Calculations on Bi2Ga4O9 (Pbam, orthorhombic) with G0W0 with spin-orbit coupling yield a calculated band gap of 4.62 eV. When it is measured, the band gap is 2.75 eV (powder).